Task: estimate the DFT (r2SCAN) result for LaB₂C (space group R3̄m).
Answer: atomic volume 13.0 Å^3/atom

Q: What does DFT-PBEsol give for AlRbSe₂O₈ (space group P3̄m1) (under an applied pressure of 8 GPa)?
A: The computed smallest direct gap is 3.129 eV.

Q: What does PET-OMat-S (machine-learned potential) give for Zn₆NiMn (space group I4/mmm) (remark: doubtful)?
A: The ΔHf is -0.09 eV/atom.

Task: estimate the vdW-DF3-opt1 result for EuGe2-type BaSi₂ (+0.8% uniaxial deformation along [112̄0]).
Answer: mean density of states in a window of roughly ±0.2 eV centred on EF 0.328 states/eV per atom and mean carrier speed at the Fermi energy 5.617 10⁵ m/s

Q: What does hybrid DFT (HSE06) give for V2GaC (space group P63/mmc)?
A: The mean density of states in a window of roughly ±0.2 eV centred on EF is 0.421 states/eV per atom, the polycrystalline shear modulus in the Voigt-Reuss-Hill approximation is 140.3 GPa, the isotropic Young's modulus in the Voigt–Reuss–Hill (VRH) scheme is 342.0 GPa, the C11 is 377.3 GPa, the C12 is 83.67 GPa and the C13 is 139.4 GPa.

Q: What does DFT (LDA) give for Ca₂Sr₂Sb₂S (space group I4/mmm) (in the Sr₂Ca₂Sb₂Se lattice)?
A: The computed VBM–CBM gap is 0.65 eV.

Task: estimate the PBEsol+DMFT result for Co3Si (space group P63/mmc) (+3% uniaxial strain along [0001]).
Answer: largest screened d-shell local moment in the paramagnetic phase 0.302 Bohr magnetons, max. instantaneous d moment 1.444 Bohr magnetons and quasiparticle mass enhancement 1.582

Q: What does SevenNet-l3i5 (machine-learned potential) give for RhNi₄ (space group I4/m)?
A: The polycrystalline shear modulus in the Voigt-Reuss-Hill approximation is 77.70 GPa, the isotropic Young's modulus in the Voigt–Reuss–Hill (VRH) scheme is 210.1 GPa, the C11 is 323.2 GPa, the C12 is 183.9 GPa, the C13 is 205.4 GPa and the C33 is 293.0 GPa.

Task: estimate the HSE06+D3 result for C₈H₄N₂ (space group P2₁/c).
Answer: atomic volume 11.4 Å^3/atom
When C8H4N2 (P21/c) is measured, the volume is 11.77 Å³/atom (293 K, diffraction).

Task: estimate the HSE12 result for XeC₂O₄F₂ (space group C2/m).
Answer: computed VBM–CBM gap 5.37 eV

Task: estimate the DFT (r2SCAN) result for Zr3Pd2Ni2Bi2P2 (space group Pm).
Answer: D_calc 8.912 g/cc, mean NN distance 2.511 angstrom, lattice constant a 6.808 angstrom, lattice constant b 3.855 angstrom, c-axis lattice parameter 7.713 angstrom and ∠(a, c) of the conventional cell 93.84 degrees

Task: estimate the PET-OMat-S (machine-learned potential) result for Ag7Ni2 (space group Fmmm).
Answer: lowest zone-center optical phonon frequency (negative if imaginary) 71.04 1/cm

Task: estimate the hybrid DFT (HSE06) result for Ba3SrSi2O8 (space group Amm2).
Answer: atomic volume 13.5 Å^3/atom

Task: estimate the DFT-PBEsol result for α-Ga2O3 (space group R-3c) (remark: without LO-TO splitting).
Answer: highest phonon wavenumber at q = 0 (without LO–TO splitting) 670 1/cm
When Ga2O3 (corundum, R-3c) is measured, the highest zone-centre phonon is 686.7 cm⁻¹ (film, Raman scattering).

Q: What does DFT (r2SCAN) give for V4RhPt (space group F-43m) (+3.6% biaxial strain in the (001) plane, other dimensions held)?
A: The mean density of states in a window of roughly ±0.2 eV centred on EF is 0.870 states/eV per atom, the strain energy Es is 47.00 meV atom⁻¹ and the direction-averaged in-plane stress σip (positive for tension) is 14.50 GPa.

Task: estimate the rVV10 result for C₆H₄F₈N₂O₆ (space group P1̄) (under an applied pressure of 2 GPa) (remark: doubtful: the cell isn't fully relaxed).
Answer: computed smallest direct gap 4.274 eV